Calculated properties

Crystal, Space group, Case, Method, Remark, Average volume per atom [Å³/atom], lab value
orthorhombic SiSe2, Ibam, +1.5% biaxial strain in the (100) plane, r2SCAN+D3(BJ), -, 29, unstrained SiSe2 (Ibam): volume = 28.25 Å³/atom (diffraction)
orthorhombic AlNb, No. 65, -, revTPSS, -, 17, -
tetragonal ordered AlP0.25As0.75, No. 115, -, DFT (PBEsol), -, 22, -
Cs2NbPAs, Immm, -, SevenNet-l3i5 (machine-learned potential), doubtful: it relaxed to a cell whose proportions differ from the given one's by over 8%, 44, -
cubic CoSiV, No. 216, -, DFT (PBE), -, 13, "CoSiV (Pnma): volume = 12.23 Å³/atom (293 K, diffraction)"
cristobalite-type BO4P, No. 82, under biaxial strain of -2% in the (001) plane, PBE+D3(BJ), -, 10, unstrained BO4P (I-4): volume = 10.38 Å³/atom (diffraction)
trigonal ordered ZnS0.5Se0.5, No. 156, under biaxial strain of +2% in the (0001) plane, DFT (PBE), -, 22, -
orthorhombic AlB3N4, No. 44, at a pressure of 1 GPa, SevenNet-0+D3(BJ) (machine-learned potential), -, 9, -